{"formula": "AlTi2C MAX phase", "xc": "GGA-PBEsol", "lattice constant a [Å]": 3.038, "lattice constant c [Å]": 13.64, "density [g/cm³]": 4.104, "mean distance to the nearest neighbour [Å]": 2.285, "shortest distance between two atoms [Å]": 2.090, "measured": "a = 3.06, c = 13.647 Å (powder XRD), density = 4.1 g/cm³ (211 MAX phase)"}
{"formula": "Ni2ScSi2", "sg": "I4/mmm, no. 139", "xc": "GGA-PBE", "lattice constant a [Å]": 3.818, "lattice constant c [Å]": 9.603, "density [g/cm³]": 5.185, "mean distance to the nearest neighbour [Å]": 2.409, "shortest distance between two atoms [Å]": 2.276, "measured": "a = 3.806, c = 9.579 Å (tetragonal)"}
{"formula": "tantalum pentoxide", "sg": "Cmmm, no. 65", "case": "point defect N(O) (site 3 of 3), with 20% nitrogen", "xc": "GGA-PBE", "lattice constant a [Å]": 3.851, "lattice constant b [Å]": 13.49, "lattice constant c [Å]": 3.895, "mean distance from the doped site to its 2 nearest neighbours [Å]": 1.967, "change in volume per atom [%]": 2.155}
{"formula": "TiSi3O8", "sg": "P2/m, no. 10", "case": "point defect Nb(Ti), site fraction 1/4", "xc": "GGA-PBEsol", "lattice constant a [Å]": 4.312, "lattice constant b [Å]": 2.730, "lattice constant c [Å]": 8.698, "mean distance from the doped site to its 6 nearest neighbours [Å]": 1.968, "change in volume per atom [%]": 0.854}
{"formula": "potassium tungstate", "sg": "P-1, no. 2", "case": "point defect Ta(W), site fraction 1/4", "xc": "r²SCAN", "lattice constant a [Å]": 6.181, "lattice constant b [Å]": 6.874, "lattice constant c [Å]": 7.581, "mean distance from the doped site to its 4 nearest neighbours [Å]": 1.863, "change in volume per atom [%]": 1.078}
{"formula": "α-sodium disulfide", "xc": "GGA-PBE", "lattice constant a [Å]": 7.671, "lattice constant c [Å]": 5.383, "density [g/cm³]": 2.000, "mean distance to the nearest neighbour [Å]": 2.523, "shortest distance between two atoms [Å]": 2.137, "measured": "a = 7.629, c = 5.394 Å (α, Na2O2 type, X-ray diffraction), density = 2.01 g/cm³ (α, Na2O2 type)"}
{"formula": "ZnSr2N2", "sg": "Fmmm, no. 69", "xc": "r²SCAN", "lattice constant a [Å]": 5.456, "lattice constant b [Å]": 5.457, "lattice constant c [Å]": 12.81, "density [g/cm³]": 4.678, "mean distance to the nearest neighbour [Å]": 2.116, "mean distance from Zn to its 2 nearest neighbours [Å]": 1.828}
{"formula": "PdLi2H4", "sg": "I4/mmm, no. 139", "xc": "GGA-PBEsol", "lattice constant a [Å]": 4.780, "lattice constant c [Å]": 5.591}
{"formula": "InBP2", "sg": "R3m", "case": "Si substituting for P (4-fold site), 1 in 14", "xc": "GGA-PBE", "lattice constant a [Å]": 3.646, "lattice constant c [Å]": 19.17, "mean distance from the doped site to its nearest neighbour [Å]": 1.994, "change in volume per atom [%]": -0.699}
{"formula": "BiPdHf", "sg": "I4mm, no. 107", "xc": "GGA-PBE", "lattice constant a [Å]": 3.378, "lattice constant c [Å]": 11.72}
{"formula": "GeSi2", "sg": "P-3m1", "case": "As substituting for Si (next to 1 Ge and 3 Si), under -1.2% of biaxial strain in the (0001) plane ({111} on the underlying cubic axes), 1 in 36", "xc": "GGA-PBEsol", "lattice constant a [Å]": 3.854, "lattice constant c [Å]": 9.614, "mean distance from the doped site to its 4 nearest neighbours [Å]": 2.449, "change in volume per atom [%]": 0.310}
{"formula": "Fe2WHf", "sg": "P4/mmm, no. 123", "xc": "GGA-PBEsol", "lattice constant a [Å]": 3.002, "lattice constant c [Å]": 6.227, "density [g/cm³]": 14.03, "mean distance to the nearest neighbour [Å]": 2.595, "shortest distance between two atoms [Å]": 2.555}
{"formula": "Ga13AlLi21", "sg": "R3, no. 146", "xc": "GGA-PBEsol", "lattice constant a [Å]": 11.50, "lattice constant c [Å]": 13.82}
{"formula": "Al3Cu2", "sg": "P-3m1, no. 164", "case": "point defect Sn(Al) (11-fold site), with 16.7% tin", "xc": "GGA-PBE", "lattice constant a [Å]": 4.175, "lattice constant c [Å]": 5.365, "mean distance from the doped site to its 11 nearest neighbours [Å]": 2.949, "change in volume per atom [%]": 7.521}
{"formula": "2H-molybdenum diselenide", "case": "point defect Bi(Mo), site fraction 1/8", "xc": "r²SCAN+D3(BJ)", "lattice constant a [Å]": 3.411, "lattice constant c [Å]": 12.81, "mean distance from the doped site to its 6 nearest neighbours [Å]": 2.742, "change in volume per atom [%]": 5.154}
{"formula": "Ga2InSb3", "sg": "P3m1, no. 156", "case": "point defect S(Sb) (next to 3 Ga and 1 In), site fraction 1/12", "xc": "GGA-PBE", "lattice constant a [Å]": 4.502, "lattice constant c [Å]": 10.87, "mean distance from the doped site to its 4 nearest neighbours [Å]": 2.643, "change in volume per atom [%]": -1.260}